Simulation summary

PBEsol run on Zn3S2Se (P31m) finished: formation energy = -0.75 eV per atom
r2SCAN run on tetragonal CaSi2 finished: formation energy = -0.40 eV per atom [observed: CaSi2 (R-3m): formation enthalpy = -113 kJ/mol, or -0.392 eV per atom (give or take 0.017, at 298 K, from vapour pressures by Knudsen effusion)]
PBE run on Zn5STe4 (I4/mmm) finished: formation energy = -0.21 eV per atom
SevenNet-l3i5 (machine-learned potential) run on TlLa3 (Pm-3m) finished: formation energy = -0.26 eV per atom
PET-OMAD-S (machine-learned potential) run on ZnW6SiTe6 (P-6) finished: formation energy = 0.18 eV per atom
SevenNet-0 (machine-learned potential) run on ScGaInAs3 (P3m1) finished: formation energy = -0.50 eV per atom
PBEsol run on ZrTiO4 (Pnc2) finished: formation energy = -3.32 eV per atom [observed: ZrTiO4 (Pbcn): formation enthalpy = -2024.1 kJ/mol (298 K)]
LDA run on gamma-MgH2 (Pbcn), started as Pbcn (remark: doubtful: it includes the strain energy of another functional's geometry) finished: formation energy = -0.31 eV per atom [observed: MgH2 (P42/mnm): formation enthalpy = -76.1 kJ/mol (298 K)]
MACE-MPA-0 (machine-learned potential) run on Na3TaO8 (I-42m) (remark: doubtful: it relaxed to a cell whose proportions differ from the given one's by over 8%) finished: formation energy = -1.54 eV per atom
PBE run on TaVB2 (R-3m) finished: formation energy = -0.51 eV per atom
SCAN run on NbTi3O8 (C2/m) (remark: doubtful: it includes the strain energy of another functional's geometry) finished: formation energy = -3.20 eV per atom
PBEsol run on WV2MoO10 (P-4) finished: formation energy = -2.18 eV per atom